Computed values

## GePbSi (space group No. 8)
GGA-PBE results
volume: 28 Å³/atom

## Te8VWZr2, sheet
GGA-PBEsol results
remark: not the ground state; doubtful
largest spin moment on one atom: 1.429 μB

## CrH3K (space group No. 221)
GGA-PBEsol results
remark: doubtful
density of states within about 0.2 eV of the Fermi level: 0.121 states/eV per atom
spin polarisation near the Fermi level: 92.04 %

## Fe2As (diiron arsenide) (space group No. 129), alternating spin-up and spin-down (100) planes
GGA-PBEsol results
volume: 12 Å³/atom
observed: Fe2As (P4/nmm): volume = 13.10 Å³/atom (diffraction)

## ZnSiN2 (zinc silicon nitride) (space group No. 156), +2.4% biaxial strain parallel to (0001)
PET-OMat-S (machine-learned potential) results
remark: without LO-TO splitting
highest zone-center phonon: 982 cm-1

## CrTaTe4 (space group No. 10), alternating spin-up and spin-down (001) planes
rev-vdW-DF2 results
density: 7.748 g/cm³
mean distance to the nearest neighbour: 2.724 Å

## PdPtSi (space group No. 194), with the lattice vectors of PtNiSi
optB88-vdW results
remark: doubtful: it relaxed to a cell whose proportions differ from the given one's by over 8%
density of states within about 0.2 eV of the Fermi level: 0.355 states/eV per atom

## Ca2Cl5GeHf2 (space group No. 71)
GGA-PBEsol results
volume: 22 Å³/atom

## NiPdSi2 (space group No. 4), -0.75% [001] uniaxial strain
TPSS results
calculated band gap: 0.0 eV

## MoS4Zr (space group No. 187), -0.8% biaxial strain parallel to (0001)
LDA results
volume: 18 Å³/atom

## SSe2Sn4Te (space group No. 6)
LAK results
hole mass (harmonic mean over directions): 0.281 m_e

## Bi2O2Se (space group I4/mmm), -2.4% uniaxial strain along [001]
GW (G0W0 from PBE) results
calculated smallest direct gap: 2.013 eV

## O10Sb2TaV (space group No. 38)
PET-MAD-S 1.6 (machine-learned potential) results
volume: 16 Å³/atom

## BiNa2O6Sb (space group No. 146), -1% biaxial strain parallel to (0001)
GGA-PBE results
remark: doubtful
hole mass (harmonic mean over directions): 7.001 m_e

## OSW (space group No. 65)
PW91 results
density of states within about 0.2 eV of the Fermi level: 0.377 states/eV per atom

## MnP-type nickel monogermanide, -1.5% [001] uniaxial strain, lateral dimensions fixed
LDA results
mean distance to the nearest neighbour: 2.291 Å
shortest distance from Ge to its first shell of neighbours: 2.291 Å
longest distance from Ge to its first shell of neighbours: 2.443 Å

## willemite-II Si3N4 (space group I-43d)
GGA-PBE results
remark: without LO-TO splitting
highest zone-center phonon: 906 cm-1
observed: Si3N4 (beta, P63/m): highest zone-centre phonon = 1045 cm⁻¹ (ceramic, 300 K, micro-Raman)

## open-framework elemental silicon (Si24)
GGA-PBE results
lattice constant a: 3.854 Å
lattice constant b: 10.75 Å
lattice constant c: 12.75 Å
density: 2.119 g/cm³
mean distance to the nearest neighbour: 2.354 Å
shortest distance from Si to its first shell of neighbours: 2.349 Å
observed: a = 3.815, b = 10.684, c = 12.628 Å (single crystal, 100 K, single-crystal X-ray diffraction, on the paper's own axes), density = 2.163 g/cm³ (Si24)

## C2SiZr (space group No. 186), -3% biaxial strain parallel to (0001)
GGA-PBEsol results
calculated band gap: 0.7 eV

## S2Se2SnZr (space group No. 6), +2.4% biaxial strain parallel to (100)
LDA results
volume: 24 Å³/atom

## ordered Sn0.125Si0.875 (space group No. 38), -1% biaxial strain parallel to (001)
r²SCAN results
lowest optical phonon at the zone centre (negative if imaginary): 63.79 cm⁻¹

## AsB4P2Sb (space group No. 160)
PW91 results
remark: doubtful: it includes the strain energy of another functional's geometry
formation energy: 0.0 eV/atom

## MoO9W2 (space group No. 65), -1.5% biaxial strain parallel to (001)
PET-MAD-S 1.6 (machine-learned potential) results
volume: 14 Å³/atom

## LuSiGeNbO8 (space group I-4m2)
GGA-PBE results
lattice constant a: 6.741 Å
lattice constant c: 6.124 Å
density: 5.926 g/cm³
mean distance to the nearest neighbour: 1.777 Å
shortest distance from Si to its first shell of neighbours: 1.642 Å
longest distance from Si to its first shell of neighbours: 1.642 Å